DFT-PBEsol run on Hf2AuC [P63/mmc] finished: 300 K nanowire resistivity for a square cross section 8 nm on a side = 38.8 μΩ-cm
DFT-r2SCAN run on CaMg2Rh [Cmcm] finished: energy width of the hyperbolic regime = 0.00 eV, CIELAB chroma C*ab = 3, color coordinate L* = 82, a* (redness/greenness) = 0.00, b* value = 3, minimum plasma energy over polarizations = 3.98 eV
DFT-HSE06 run on KCrH3 [Pm-3m] finished: calculated bandgap energy = 0.00 eV
DFT-HSE06 run on GaHSiSr [P3m1] finished: E_form = -0.46 eV/atom
DFT-r2SCAN run on S7Y5 [C2/m] finished: mass density = 4.04 g/cc, energy relative to competing phases = 1 meV atom⁻¹, cohesive energy per atom = 5.84 eV/atom, DOS at EF = 0.12 per eV per atom; vs measured: density = 4.18 g/cm³ (X-ray)
DFT-PBE run on IrSb2Sc6 [P-62m] finished: mass density = 5.79 g/cc, energy relative to competing phases = 4 meV atom⁻¹, cohesive energy per atom = 4.95 eV/atom, DOS at EF = 1.32 per eV per atom
phonons alone in r²SCAN, at 300 K run on PtTcTi2 [Fm-3m] finished: electron mean free path at 300 K = 3.3 nm
DFT-PBE run on BrSiY [P-3m1] finished: net magnetic moment μ = 0.00 μB per atom
DFT-HSE06 run on Be2C [Fm-3m] finished: atomic volume = 6.7 Å^3/atom; vs measured: volume = 6.77 Å³/atom (diffraction)
r²SCAN, from the optical spectrum run on CuGa [P213] finished: Drude plasma energy ħω_p = 4.21 eV
DFT-HSE06 run on β-InSe finished: calculated smallest valence-to-conduction band separation at the same k-point = 1.20 eV; vs measured: band gap = 1.27 eV (300 K, optical absorption)
r²SCAN, from the optical spectrum run on hexagonal AsPd2 finished: Drude plasma energy ħω_p = 4.01 eV